| crystal | symmetry | system | theory | remark | result | experiment |
|---|---|---|---|---|---|---|
| LaSmThAl$_6$ | P$\bar{6}$m2, no. 187 | - | r²SCAN | - | density 5.26 g/cm³; ΔE vs. competing phases 36 meV/atom; total DOS at the Fermi energy 0.43 per eV per atom | - |
| Th2H(NH2)N2 | Cm | - | r²SCAN+rVV10 | - | density 8.16 g/cm³; E$_{coh}$ 5.48 eV per atom | - |
| silver rhodium chloride Ag3RhCl6 | R3 | - | an optimally tuned hybrid (PBE-based, with a spin-orbit correction) | - | calculated difference between the minimum direct gap and the fundamental gap with the optimally tuned hybrid functional 0.14 eV | - |
| pyrite PtP$_2$ | - | (1 0 0) facet | r²SCAN+rVV10 | - | E$_{surf}$ 1.87 J m-2 | - |
| Nb$_5$GaSn$_3$ | P6$_3$/mcm, no. 193 | - | r²SCAN | - | density 8.81 g/cm³; ΔE vs. competing phases 16 meV/atom; E$_{coh}$ 5.23 eV per atom; total DOS at the Fermi energy 0.35 per eV per atom | - |
| NiPt$_2$Zn$_3$Sb$_3$ | P3m1, no. 156 | - | GGA-PBE | - | ΔE$_f$ -0.34 eV per atom | - |
| LiGdO$_2$ | R$\bar{3}$m, no. 166 | - | r²SCAN | - | density 6.57 g/cm³; ΔE vs. competing phases 75 meV/atom; E$_{coh}$ 5.82 eV per atom | - |
| Zr–V$_O$–Al complex (threefold O site) in polar-phase HfO$_2$ for Δμ(O) = −2 eV | - | - | VASP (PBEsol, Makov-Payne) | - | trap depth of the first electron 1.31 eV; relaxation energy (1st e⁻) 0.986 eV; optical ionisation energy of the first captured electron 2.30 eV; U parameter of the defect centre 0.397 eV; binding energy (BE) 1.24 eV | - |
| ZnTe, doped with 10^17.26 cm⁻³ Cu and 10^17.5 cm⁻³ S, grown at 1000 °C with anion share 0.8 | - | - | VASP (PBEsol) | - | log10 of the free hole concentration p in cm⁻³ 19.25; log10 of the compensating charge concentration in cm⁻³ 13.74; log₁₀ of the solubility C$_{sol}$ in cm⁻³ 20.58; supersaturation Δμ -0.825 eV | - |
| RbLaSe$_2$ | R$\bar{3}$m, no. 166 | - | HSE | - | calculated E$_g$^dir 3.43 eV | - |
| HfV$_2$Ru$_5$Ge$_2$ | R$\bar{3}$m, no. 166 | - | r²SCAN | - | net magnetization 0.00 Bohr magnetons per atom | - |
| SrNb2O3(PO4)2 | Cm | - | r²SCAN | - | density 3.84 g/cm³; ΔE vs. competing phases 20 meV/atom; E$_{coh}$ 6.12 eV per atom | - |
| SrPdSb | Pnma | (210) surface | r²SCAN+rVV10 | - | E$_{surf}$ 0.87 J m-2 | - |
| trimethylgermanium dimethylamide (330 °C) | - | - | Our DFT code (PBE-D3) | - | energy of the transition state on the oxide 0.00 eV; reaction energy E$_{rxn}$ on the oxide substrate -0.55 eV; log10 of the oxide selectivity 6.22; log₁₀ of the exposure P·t required to coat the hole, in Pa·s 3.22 | - |
| BaHfN$_2$ | P4/nmm, no. 129 | - | HSE | - | calculated E$_g$^dir 2.32 eV | smallest direct gap 2.18 eV (298 K, diffuse reflectance) |
| Ag$_3$NbSe$_4$ | P$\bar{4}$3m, no. 215 | - | the study of doping limits (r²SCAN+rVV10, against HSE06's band edges) | - | p-type doping limit relative to the valence band maximum 0.11 eV; E$_C$ − E$_F$ at the n-type doping limit 0.86 eV; minimum of the electron and hole doping limits 0.11 eV | - |
| HfRh$_3$B | Pm$\bar{3}$m, no. 221 | (1 1 1) facet | r²SCAN+rVV10 | - | E$_{surf}$ 2.66 J m-2 | - |
| Y$_2$MgTe$_4$ | Fd$\bar{3}$m, no. 227 | - | an optimally tuned hybrid with spin-orbit coupling | - | calculated bandgap 1.51 eV | - |
| solid solution of 25 mol% ZnTe in CdTe, As-doped at a level of 10^17.4 cm⁻³, after growth at 420 °C with anion share 0.2 | - | - | Our DFT code (r²SCAN) | - | log10 of the free hole concentration p in cm⁻³ 17.33; supersaturation Δμ -0.453 eV | - |
| Si–O–Si dimer capped by HO– on the left and –OH on the right | - | - | GGA-PBE | - | steric and strain contribution to the energy -0.47 eV per dimer; E$_{ion}$ 4.80 eV | - |
| Nb$_3$Os$_2$CuSn$_3$ | P$\bar{6}$2m, no. 189 | (20$\bar{2}$1) facet | r²SCAN | - | E$_{surf}$ 1.31 J m-2 | - |
| Mg3PN | Pnma | - | r²SCAN | - | net magnetization 0.00 Bohr magnetons per atom | - |
| Ba$_3$Se$_2$F$_2$ | I2$_1$3, no. 199 | - | r²SCAN+rVV10 | - | density 5.31 g/cm³; ΔE vs. competing phases 346 meV/atom; E$_{coh}$ 4.81 eV per atom | - |
| TbCo2P2 | I4/mmm | interstitial H | r²SCAN | 4f moments left out | binding energy of a single interstitial H atom -0.89 eV; ΔV on adding one H atom 3.5 Å3; change in total cell magnetisation on addition of one hydrogen atom 0.02 μ_B | - |
| UAl2 | Fd-3m | - | r²SCAN | - | net magnetization 0.00 Bohr magnetons per atom | - |
| CaNi$_2$B$_2$ | I4/mmm, no. 139 | - | r²SCAN | - | net magnetization 0.09 Bohr magnetons per atom | - |
| LiLuO$_2$ | I4$_1$/amd, no. 141 | share: 50 | HSE06 with 50% exact exchange | - | E$_g$ (HSE06, α = 50%) 7.70 eV | - |
| NaAlSi | P4/nmm, no. 129 | - | r²SCAN+rVV10 | - | ΔE$_f$ -0.14 eV per atom | - |
| LiAlO$_2$ | R$\bar{3}$m, no. 166 | - | an optimally tuned hybrid | - | calculated bandgap 9.94 eV | - |
| HfZrO$_4$ | P2$_1$, no. 4 | - | r²SCAN | - | density 8.20 g/cm³; ΔE vs. competing phases 19 meV/atom; E$_{coh}$ 7.66 eV per atom | - |
| La$_2$PdAu | P2$_1$/m, no. 11 | (0 0 1) facet | r²SCAN | - | work function Φ 2.58 eV | - |
| PrPt | Pnma, no. 62 | - | r²SCAN | - | cell volume per atom 24.5 Å³/atom | - |